Calculated properties

1. orthorhombic CdHg$_{4}$STe$_{4}$ (space group Imm2, No. 44), (100) surface plane, 9.0 Å thin film: r²SCAN mean distance to the nearest neighbour 2.685 Å, distance between the film's outermost nuclei 7.580 Å, shortest distance between two atoms 2.496 Å
2. mullite-type Bi$_{2}$Al$_{4}$O$_{9}$, substitutional antimony impurity at the bismuth site, substituted fraction x = 1/4: HSE06 substitution energy -0.30 eV
3. tetragonal NaLiMnI$_{4}$ (space group I$\bar{4}$, No. 82): r²SCAN bulk modulus 7 GPa
4. tetragonal Ti$_{2}$Ge (space group I4/mcm, No. 140): rMS-RPBEl density of states within about 0.4 eV of the Fermi level 0.634 states/eV per atom
5. orthorhombic Ca$_{2}$Rh$_{4}$GaSn$_{3}$ (space group C222, No. 21): HSE06 density of states within about 0.4 eV of the Fermi level 0.386 states/eV per atom
6. tetragonal La$_{2}$Sb (space group P4/nmm, No. 129): v2-sregTM calculated band gap 0.00 eV [measured: La2Sb (I4/mmm): band gap = 0 eV (a metal, no gap)]
7. orthorhombic MgNi$_{5}$ (space group Cmmm, No. 65): SOGGA net moment 0.33 μB per atom
8. hexagonal Ti$_{6}$AlCdP (space group P$\bar{6}$2c, No. 190): PET-OMat-S (machine-learned potential) volume 17.0 Å³ per atom
9. tetragonal MnFe$_{2}$ZnN (space group P4/mmm, No. 123), substitutional nickel impurity at the iron site, substituted fraction x = 1/12: PBEsol lattice constant a 3.716 Å, lattice constant c 3.697 Å, mean distance from the doped site to its 2 nearest neighbours 1.876 Å, change in volume per atom 0.265 %
10. orthorhombic Sr$_{2}$Pd$_{4}$InAs$_{3}$ (space group C222, No. 21), substitutional sodium impurity at the strontium site, substituted fraction x = 1/6: PBEsol substitution energy 1.91 eV
11. CaF2-type nickel disilicide, substitutional rhenium impurity at the nickel site, substituted fraction x = 1/8: r2SCAN+rVV10 substitution energy 1.24 eV
12. tetragonal Hf$_{3}$RuZn$_{2}$ (space group P4/mmm, No. 123), (110) surface plane, 9.1 Å thin film: N12 work function 3.93 eV